Calculated properties

CuBSe₂ (Pna2₁) was studied in HSE06, where its calculated E_gap equals 2.7 eV.

The (10-10) surface of HfNbCSn (P63mc) (8.4 Å film) was studied in HSE06, where its calculated E_gap equals 0.0 eV.

Within HSE06, a slab model of the (110) surface of ZnAuPdMg (about 13 Å thick, with Pt for the outermost Au) is found to have a calculated E_gap of 0.0 eV.

Within HSE06, D023 MgAg3 (I4/mmm) is found to have a calculated E_gap of 0.0 eV.

Within PBEsol, a (101̄0)-oriented surface of Ga₂Ni₂ScLa (P3̄m1) (14.7 Å film) is found to have a calculated E_gap of 0.0 eV.

Within vdW-DF3-opt2, Nb₄TeS₇ (P3m1) is found to have a calculated E_gap of 0.0 eV.

Measurements on MgGeO3 (Pbca) find an optical gap of 5.68 eV (polycrystal, 295 K, diffuse reflectance). Within GW (G0W0@r2SCAN), ilmenite-type MgGeO3 (R-3) is found to have a calculated E_gap of 6.7 eV.

GaZr₂Hf₄Sb₂ (Amm2) was studied in PBEsol, where its calculated E_gap equals 0.0 eV.

Ga₄Rh (P4̄2₁c) was studied in r2SCAN, where its calculated E_gap equals 0.0 eV.

SnSiO₃ (Cmcm) was studied in rev-vdW-DF2, where its calculated E_gap equals 0.2 eV.

Within HSE06, Al₂LaBaGe₂ (P3̄m1) is found to have a calculated E_gap of 0.0 eV.

MgZn5O6 (C2/m) was studied in HISS, where its calculated E_gap equals 4.2 eV.

The (110) surface of GaAlSb2 (Pca21) (10.6 Å film) was studied in HSE06, where its calculated E_gap equals 0.6 eV.

Within HISS, a (001)-oriented surface of Pb₂UTeO₈ (P2₁/c) (7.9 Å film) is found to have a calculated E_gap of 4.5 eV.

Within PBEsol, the (010) surface of CdZn3S2Se2 (Cm) (5.9 Å film) is found to have a calculated E_gap of 2.0 eV.

A (010)-oriented surface of HfY₂MgO₆ (P2₁/c) (11.3 Å film) was studied in HSE06, where its calculated E_gap equals 4.7 eV.

Within GW (G0W0@r2SCAN), Cu2I4BrCl (Pm) is found to have a calculated E_gap of 1.2 eV.

Within HSE06, a (001)-oriented surface of In₂PSb (P2₁/m) (10.8 Å film) is found to have a calculated E_gap of 0.0 eV.

Within HSE12, tetragonal BaO2 (I4/mmm) is found to have a calculated E_gap of 4.3 eV.

Within HSE06, ZnMgS₂ (Pmn2₁) is found to have a calculated E_gap of 3.9 eV.

Al₂La₂Ge (Cmcm) was studied in PBEsol, where its calculated E_gap equals 0.0 eV.

A (110)-oriented surface of Cu₂NiMo (P4mm) (3.7 Å film) was studied in LDA, where its calculated E_gap equals 0.0 eV.

Within N12-SX, a (100)-oriented surface of AuCuRb₂Cl₆ (I4/mmm) (14.0 Å film) is found to have a calculated E_gap of 1.6 eV.

Within HSE06, InNi₂CoSb (P6̄m2) is found to have a calculated E_gap of 0.0 eV.

The (001) surface of Tl2ReCl2Br4 (C2/m) (17.7 Å film) was studied in r2SCAN (remark: not the ground state), where its calculated E_gap equals 1.4 eV.

The (010) surface of LaScC (Pmmn) (4.6 Å film) was studied in r2SCAN, where its calculated E_gap equals 0.0 eV.

A slab model of the (101) surface of Fe₈N (about 8 Å thick) was studied in HSE06, where its calculated E_gap equals 0.0 eV.

Within vdW-DF2, a (100)-oriented surface of GaAgSc (Immm) (4.5 Å film) is found to have a calculated E_gap of 0.0 eV.

The (001) surface of K2TiBr4I2 (C2/m) (18.7 Å film) was studied in TPSS, where its calculated E_gap equals 1.4 eV.

When bulk BiMnO3 (monoclinic distorted perovskite, C2/c) is measured, the band gap is 0.9 eV (powder, soft X-ray emission and absorption). Within HSE06, the (100) surface of BiMnO3 (Pnma) (8.4 Å film) is found to have a calculated E_gap of 1.5 eV.

In₂Nb₅Ta (I4/mmm) was studied in r2SCAN, where its calculated E_gap equals 0.0 eV.

Cu₂Pd₂Ba₃ (C2/m) was studied in HSE06, where its calculated E_gap equals 0.0 eV.